Simulation summary

At the DFT (r2SCAN) level, a neutral N vacancy (VN) in TiNbWN3 in P-6, hexagonal (36-atom supercell) shows an average DOS within approximately ±0.4 eV of the Fermi level of 0.192 states/eV per atom.

At the DFT (r2SCAN) level, a Si atom occupying an Al lattice site (SiAl) in ZrNbAlC in P-3m1, trigonal (substitution level 1/8) shows an average DOS within approximately ±0.4 eV of the Fermi level of 0.363 states/eV per atom.

At the hybrid DFT (HSE06) level, ScPb2BiO6 in P21/c, monoclinic shows a formation energy per atom of -1.6 eV/atom.

At the rVV10 level, a 2D sheet of molybdenum ditelluride in P-6m2, hexagonal (3 layers thick) (remark: doubtful) shows an E_vac − E_VBM of 5.0 eV. In experiments on MoTe2 (P63/mmc), the ionisation energy is 4.9 eV ((0001) face, photoemission).

According to DFT (PBEsol), Mn substituting for V (8-fold site) in V5CAs3 in P63/mcm (1 in 20) has a substitution energy of 0.7 eV.

At the TASK level, neutral antisite Mg on the Si sublattice (MgSi) in MgAg2SiS4 in I-42m, tetragonal (32-atom supercell) (remark: doubtful: the moment doesn't fit the electron count, so bands are partly filled on this k-mesh) shows a total magnetization of the cell of 1.619 Bohr magnetons and a highest spin moment of any atom of 0.104 Bohr magnetons.

At the DFT (PBEsol) level, the (10-10) surface of Sc6RuP2 in P-62m (12.4 Å film) shows an average DOS within approximately ±0.2 eV of the Fermi level of 1.048 states/eV per atom.

At the hybrid DFT (HSE06) level, the Co5Si (110) surface in P4/mmm, tetragonal (film 3.6 angstroms in thickness) (remark: doubtful: the cells may be in different spin or electronic states, so their differences needn't come from the stated change) shows an average DOS within approximately ±0.2 eV of the Fermi level of 0.211 states/eV per atom, a DOS spin polarization near E_F of 10.17 % and a highest spin moment of any atom of 2.179 Bohr magnetons.

At the DFT (r2SCAN) level, a W atom occupying a Sn lattice site (WSn) in Cu2HgSnTe4 in I-42m, tetragonal (substitution level 1/4) shows a substitution energy of 2.3 eV.

At the WC level, neutral antisite In on the Au sublattice (InAu) (next to 1 Au, 1 In and 6 Sn) in Au2InSn3 in P-6m2, hexagonal (36-atom supercell) shows an average DOS within approximately ±0.4 eV of the Fermi level of 0.425 states/eV per atom.

According to PET-MAD-S 1.6 (machine-learned potential), CaLa4Y in P4/mmm has a bulk elastic modulus of 23 GPa.

According to DFT (r2SCAN), La3GdCd12 in P-6m2, hexagonal has an average DOS within approximately ±0.4 eV of the Fermi level of 0.625 states/eV per atom, a DOS spin polarization near E_F of -2.57 %, a highest spin moment of any atom of 7.322 Bohr magnetons and a mixing energy relative to GdCd3 and LaCd3 in the P63/mmc structure of 5.212 meV atom⁻¹.

According to GAM, NiTa2O6 in P42/mnm has a highest spin moment of any atom of 1.551 Bohr magnetons. When it is measured, the ordered moment is 1.93 μB (tri-rutile, for Ni, 2 K, neutron powder diffraction).

According to mTASK, Zr3NbAl12 in P4mm, tetragonal has an average DOS within approximately ±0.4 eV of the Fermi level of 0.243 states/eV per atom.

At the PBEsol+DMFT level, the Fe2Nb2O7 (010) surface in C2/m, monoclinic (film 12.1 angstroms in thickness) shows a largest long-lived d-shell local moment in the paramagnetic state of 3.852 Bohr magnetons and a largest instantaneous d-shell moment m_inst of 3.875 Bohr magnetons.

At the hybrid DFT (HSE06) level, the CaMg2Ir (100) surface in Cmcm, orthorhombic (film 10.6 angstroms in thickness) (remark: doubtful) shows an average DOS within approximately ±0.2 eV of the Fermi level of 0.427 states/eV per atom.

According to DFT (r2SCAN), a vanadium atom occupying a Cr lattice site (site 2 of 2) in ScAgCr2O8 in I-4m2, tetragonal (substitution level 1/6) has a lattice parameter a of 6.922 Å, a cell length c of 6.149 Å, a mean distance between the dopant and its 4 nearest neighbours of 1.719 Å and a ΔV/V (per-atom volumes) of -0.466 %.

At the hybrid DFT (HSE06) level, neutral antisite Pt on the Ga sublattice (PtGa) in NbPt6Ga in P4/mmm, tetragonal (32-atom supercell) shows an average DOS within approximately ±0.4 eV of the Fermi level of 0.380 states/eV per atom.

At the DFT (PBEsol) level, the HfNiSi2 (100) surface in P4/nmm, tetragonal (film 7.3 angstroms in thickness) shows an average DOS within approximately ±0.2 eV of the Fermi level of 0.605 states/eV per atom.

According to DFT (PBEsol), the Pt2NiZn (100) surface in I4/mmm, tetragonal (film 7.8 angstroms in thickness) has an average DOS within approximately ±0.2 eV of the Fermi level of 1.016 states/eV per atom, a DOS spin polarization near E_F of -41.11 % and a highest spin moment of any atom of 0.672 Bohr magnetons.

At the PET-MAD-S 1.6 (machine-learned potential) level, the neutral Te self-interstitial (Te_{i}) in HfPtPd2Te8 in P3m1, trigonal (relative to the pure elements, supercell of 36 atoms) shows a formation energy E_f of 1.1 eV.

According to DFT (r2SCAN), a neutral P vacancy (next to 4 Ga) in In3Ga5P2Sb6 in Pmm2 (32-atom cell, from the pure elements) has a formation energy E_f of 2.4 eV.

According to hybrid DFT (HSE06), the Ba2GeBi2 (010) surface in C2/m, monoclinic (film 6.9 angstroms in thickness) has an E_vac − E_VBM of 3.2 eV.

At the DFT (PBEsol) level, Mn2CoIn in F-43m (remark: doubtful) shows an average DOS within approximately ±0.4 eV of the Fermi level of 0.735 states/eV per atom, a DOS spin polarization near E_F of 19.17 % and a highest spin moment of any atom of 3.101 Bohr magnetons.